Simulation summary

As measured, ScAlO3 (perovskite, Pnma) has a density of 4.28 g/cm³. Within PBEsol, scandium aluminum oxide (ScAlO3) [R-3c] is found to have a density of 4.228 g/cm3, an average nearest-neighbor distance of 1.912 angstrom, an a-axis lattice constant of 5.124 angstrom, a unit-cell edge length c of 12.43 angstrom and a mean distance between the aluminum site and the 6 closest atoms of 1.883 angstrom.
In the lab, Se (P3121) shows a bulk modulus of 9.1 GPa (hexagonal, 298 K). t-Se was studied in LAK, where its bulk modulus B_0 equals 17 GPa.
Within PBE, Dy4MnSe7 [Cm] (remark: 4f levels left out) is found to have a theoretical band gap on the k-point mesh, which may exceed the true gap (0 if below 0.1 eV) of 0.63 eV.
Within LDA, NaLiPd6 intermetallic [C2/m] is found to have a near-Fermi-level density of states (DOS, window half-width ≈ 0.2 eV) of 1.168 states/eV per atom.
As measured, unstrained LuH2 (Fm-3m) has a highest zone-centre phonon of 1200 cm⁻¹ (powder, Raman spectroscopy). Within PBEsol, fluorite-type LuH2 [Fm-3m] (+0.75% biaxial strain in the (110) plane) (remark: without LO-TO splitting) is found to have a highest optical phonon frequency at Γ of 1191 cm⁻¹.
Experimentally, unstrained CuBr (F-43m) has a volume of 23.09 Å³/atom (diffraction). γ-CuBr [F-43m] (-1% uniaxial strain along [111]) was studied in optB86b-vdW, where its average volume per atom equals 22.6 Å3/atom.
2H-Te2W [P63/mmc] was studied in rev-vdW-DF2, where its bulk modulus B_0 equals 40 GPa.
magnesium cadmium zinc oxide (MgCdZn2O4) [Pmm2] (ε_biax = -3% in the (100) plane, all other strains zero) was studied in PBE, where its electron effective mass equals 0.16 m₀.